Calculated properties

Q: What does DFT-PBEsol give for GaAl2P3 [Imm2, #44]?
A: The theoretical band gap is 1.5 eV.

Q: What does AM05 give for CaY2TiO6 [R3, #146]?
A: The theoretical band gap is 3.6 eV.

Q: What does hybrid DFT (HSE06) give for LaAlTa2O8 [Imm2, #44]?
A: The theoretical band gap is 4.5 eV.

Task: estimate the DFT (LDA) result for CaTlInBr4 [Cm, #8].
Answer: theoretical band gap 2.5 eV

Task: estimate the hybrid DFT (HSE06) result for ordered In0.4Al0.6As0.6P0.4 [Imm2, #44] (at 8 GPa).
Answer: theoretical band gap 1.8 eV

Task: estimate the MS-B86bl result for W2NiAl3 [R-3m, #166].
Answer: theoretical band gap 0.0 eV

Task: estimate the DD-RSH-CAM result for Be4Si3CN8 [C2, #5].
Answer: theoretical band gap 5.9 eV

Task: estimate the GW (G0W0@r²SCAN) result for HfS2 [R-3m] (-1% uniaxial strain along [0001]) (remark: doubtful: the step to a band edge, which was taken from another method's bands, may not hold here).
Answer: theoretical band gap 2.2 eV
Measurements on unstrained HfS2 (1T octahedral layered, P-3m1) find a band gap of 1.96 eV.

Q: What does DD-r²SCANH give for GdCuO2 [P63/mmc, #194] (-3% biaxial strain in the (0001) plane)?
A: The theoretical band gap is 4.2 eV.

Task: estimate the WC result for Sr2AlO4 [I4/mmm].
Answer: theoretical band gap 0.0 eV

Task: estimate the hybrid DFT (HSE06) result for t-LaNbO4.
Answer: theoretical band gap 5.8 eV
When LaNbO4 (monoclinic fergusonite, C2/c) is measured, the band gap is 4.35 eV (powder, UV-vis diffuse reflectance).

Q: What does hybrid DFT (HSE06) give for KNaBa2Br6 [R3]?
A: The theoretical band gap is 5.7 eV.

Q: What does r²SCANh give for SiSSe [Cmmm, #65] (at 4 GPa)?
A: The theoretical band gap is 2.6 eV.

Q: What does DFT (r2SCAN) give for TiAgSn [P63/mmc]?
A: The theoretical band gap is 0.0 eV.

Task: estimate the DSH result for KHF [C2/m].
Answer: theoretical band gap 12.5 eV

Task: estimate the hybrid DFT (HSE06) result for ordered In2As0.5P0.5Bi [I-4, #82] (-0.75% biaxial strain in the (001) plane).
Answer: theoretical band gap 0.0 eV